Simulation summary

AM05 run on HgZn2S3 [P3m1] finished: bulk elastic modulus = 65 GPa
PBEsol run on Al2GaN3 [P3m1], -1% isotropic strain within the (0001) plane finished: bulk elastic modulus = 211 GPa
PBEsol run on zinc-blende GaAs [F-43m], at 6 GPa finished: bulk elastic modulus = 96 GPa [expt.: GaAs (zincblende, F-43m) at ambient pressure: bulk modulus = 75.5 GPa (300 K)]
rev-vdW-DF2 run on KPSn [P6_3mc] finished: bulk elastic modulus = 28 GPa
SCAN run on BAl2P2As [I-4m2] finished: bulk elastic modulus = 100 GPa
PBEsol run on rock-salt BaSe finished: bulk elastic modulus = 40 GPa [expt.: bulk modulus = 43.4 GPa]
PET-OMAD-S (machine-learned potential) run on Mo2NbW [Fm-3m] finished: bulk elastic modulus = 244 GPa
PET-OMAD-S (machine-learned potential) run on Sc2NiPdSb2 [P-4m2] finished: bulk elastic modulus = 104 GPa
PET-OMAD-S (machine-learned potential) run on NbP [I4_1md] finished: bulk elastic modulus = 177 GPa [expt.: bulk modulus = 207 GPa (synchrotron XRD in a diamond anvil cell)]
PBEsol run on ZnO [F-43m], -2% biaxial strain in the (001) plane finished: bulk elastic modulus = 153 GPa [expt.: unstrained ZnO (P63mc): bulk modulus = 141.4 GPa]
PBEsol run on nickeline (AsNi) finished: bulk elastic modulus = 154 GPa
PBEsol run on Al3RhRu2 [P-3m1] finished: bulk elastic modulus = 218 GPa
PBEsol run on BeCa2N2 [I4/mmm] finished: bulk elastic modulus = 93 GPa
PBEsol run on GaPt [P2_13] finished: bulk elastic modulus = 196 GPa
PBEsol run on antifluorite BBe2 [Fm-3m] finished: bulk elastic modulus = 149 GPa [expt.: bulk modulus = 126 GPa (ceramic, ultrasonic velocity)]
PET-OMAD-S (machine-learned potential) run on TaW2 [I4/mmm] finished: bulk elastic modulus = 251 GPa
PBEsol run on defect chalcopyrite Al2HgSe4 finished: bulk elastic modulus = 37 GPa [expt.: bulk modulus = 66 GPa (defect chalcopyrite)]
WC run on Cu2Mg [P6/mmm] finished: bulk elastic modulus = 95 GPa [expt.: Cu2Mg (Fd-3m): bulk modulus = 88 GPa (single crystal, 300 K, adiabatic, from single-crystal elastic constants)]
PBEsol run on wurtzite GaN [P63mc], -2.25% biaxial strain in the (0001) plane finished: bulk elastic modulus = 218 GPa [expt.: unstrained GaN (hexagonal, P63mc): bulk modulus = 194 GPa (Voigt average of measured single-crystal stiffnesses)]
r2SCAN run on Nb2Ta [I4/mmm], with the lattice vectors of TaMo2 finished: bulk elastic modulus = 259 GPa
PBEsol run on cubic AsB, +1.2% isotropic strain within the (110) plane finished: bulk elastic modulus = 129 GPa [expt.: unstrained AsB (cubic, F-43m): bulk modulus = 148 GPa]
PBEsol run on zircon-type ScAsO4 [I41/amd] finished: bulk elastic modulus = 156 GPa
PBEsol run on C2NTaTi2 [P-3m1] finished: bulk elastic modulus = 300 GPa
PBEsol run on NaCl-type MgSe, +1.8% shear deformation between [110] and [001] finished: bulk elastic modulus = 65 GPa [expt.: MgSe (Fm-3m): bulk modulus = 62.8 GPa (powder, energy-dispersive X-ray diffraction under pressure)]
PBEsol run on zinc-blende CSi, uniaxial strain ε = -2.4% along [110] finished: bulk elastic modulus = 237 GPa [expt.: unstrained CSi (zinc blende (3C, beta), F-43m): bulk modulus = 225 GPa (quoted earlier experiment)]
PBEsol run on Al3Ru4Ti [Im-3m] finished: bulk elastic modulus = 224 GPa
PBEsol run on AlBaGeH [P3m1], uniaxial strain ε = +0.8% along [0001] finished: bulk elastic modulus = 50 GPa
PBEsol run on spinel-type Li2MoO4 finished: bulk elastic modulus = 72 GPa
PBEsol run on CNbV [I-4m2] finished: bulk elastic modulus = 204 GPa
PBEsol run on scheelite-type GeHfO4 finished: bulk elastic modulus = 236 GPa [expt.: bulk modulus = 242 GPa]
PBEsol run on B2 LuZn [Pm-3m] finished: bulk elastic modulus = 75 GPa
PBEsol run on ordered Ge0.25Si0.75 [P3m1] finished: bulk elastic modulus = 88 GPa